DFT results

## Na₂SbF₆ (space group P4₂/mnm, no. 136)
r²SCAN results
hole mass (in the ab plane): 5.7 m_e
hole mass (along c): 8.4 m_e

## 2H-tungsten diselenide
r2SCAN+rVV10 results
hole mass (in the ab plane): 0.77 m_e
hole mass (along c): 0.96 m_e
lab value: WSe2 (1H monolayer, P63/mmc): hole mass = 0.4 m_e (monolayer, doped, scanning SET compressibility); WSe2 (2H (Bernal-stacked) bilayer, P63/mmc): hole mass = 0.38 m_e (few layers, 2 layers, scanning SET compressibility)

## RbMnAuTe₂ (space group Cmme, no. 67)
r2SCAN+rVV10 results
hole mass (along a): 0.59 m_e
hole mass (along b): 1.2 m_e
hole mass (along c): 1.6 m_e

## Tl2Cr2SnS6 (space group P-31m)
r²SCAN results
hole mass (in the ab plane): 2.8 m_e
hole mass (along c): 0.20 m_e

## Fr2LiAs (space group Cmcm)
r2SCAN+rVV10 results
hole mass (along a): 1.6 m_e
hole mass (along c): 2.2 m_e
hole mass (along b): 5.0 m_e

## C₁₁H₉F₂N₃O (space group P1̄, no. 2)
r2SCAN+rVV10 results
hole mass (at 20° from [11−1]): 6.8 m_e
hole mass (at 25° from [111]): 17 m_e

## TlVCl₃ (space group P6₃/mmc, no. 194)
r2SCAN+U+rVV10 results
hole mass (in the ab plane): 9.1 m_e
hole mass (along c): 8.1 m_e

## K₂CoPt₂S₄ (space group C2/m, no. 12)
r²SCAN results
hole mass (at 5° from [10−1]): 3.1 m_e
hole mass (at 4° from [101]): 3.9 m_e

## rubidium beryllium fluoroborate (space group R32, no. 155)
r²SCAN results
hole mass (in the ab plane): 2.4 m_e

## SrLaO₂Br (space group Cmcm, no. 63)
r²SCAN results
hole mass (along c): 1.2 m_e
hole mass (along a): 1.7 m_e

## CrZrSnO6 (space group P42nm)
r2SCAN+U results
hole mass (in the ab plane): 5.8 m_e
hole mass (along c): 6.2 m_e

## Rb₂TlYCl₆ (space group P2₁/c, no. 14)
r2SCAN+rVV10 results
hole mass (at 14° from [10−1]): 2.0 m_e
hole mass (at 20° from [101]): 2.3 m_e
hole mass (along b): 2.4 m_e

## ordered Li₂Ge₁.₅Si₀.₅O₅ (space group P1, no. 1)
r²SCAN results
hole mass (at 18° from the normal to the bc plane): 6.6 m_e
hole mass (at 18° from c): 8.0 m_e
hole mass (at 6° from b): 43 m_e

## Sr2Cr2O7 (space group P-1)
r2SCAN+U results
hole mass (at 9° from a): 7.5 m_e
hole mass (at 10° from the normal to the ac plane): 18 m_e
hole mass (at 5° from the normal to the ab plane): 35 m_e

## Sr₂NiH₅ (space group I4mm, no. 107)
r²SCAN results
hole mass (in the ab plane): 1.6 m_e
hole mass (along c): 25 m_e

## C5H7FO4 (space group P21/c)
r2SCAN+rVV10 results
hole mass (along b): 15 m_e
hole mass (at 4° from a): 18 m_e

## ordered Mg₀.₅Hg₀.₅SiP₂ (space group I4̄, no. 82)
r²SCAN results
hole mass (in the ab plane): 0.77 m_e
hole mass (along c): 0.91 m_e

## C₅H₉N₂O₈Tb (space group C222₁, no. 20)
r2SCAN+rVV10 results
hole mass (along c): 3.0 m_e
hole mass (along b): 17 m_e
hole mass (along a): 21 m_e

## Cs2Pt (space group P63/mmc)
r²SCAN results
hole mass (in the ab plane): 14 m_e
hole mass (along c): 4.2 m_e

## Na5RhO4 (space group C2/m)
r²SCAN results
hole mass (along b): 8.6 m_e
hole mass (at 3° from c): 15 m_e
hole mass (at 3° from the normal to the bc plane): 32 m_e

## SrI2 (space group Pbca)
r2SCAN+rVV10 results
hole mass (along a): 0.84 m_e
hole mass (along c): 9.6 m_e
hole mass (along b): 11 m_e

## In2VCl2F2 (space group C2/m)
r2SCAN+U+rVV10 results
hole mass (at 10° from the normal to the bc plane): 3.0 m_e
hole mass (along b): 5.4 m_e
hole mass (at 10° from c): 17 m_e

## RbV(SO4)2 (space group R-3)
r2SCAN+U results
hole mass (in the ab plane): 4.0 m_e

## NaTeO₂Br (space group P2₁/m, no. 11)
r²SCAN results
hole mass (at 12° from [10−1]): 0.73 m_e
hole mass (along b): 1.4 m_e
hole mass (at 7° from [101]): 2.1 m_e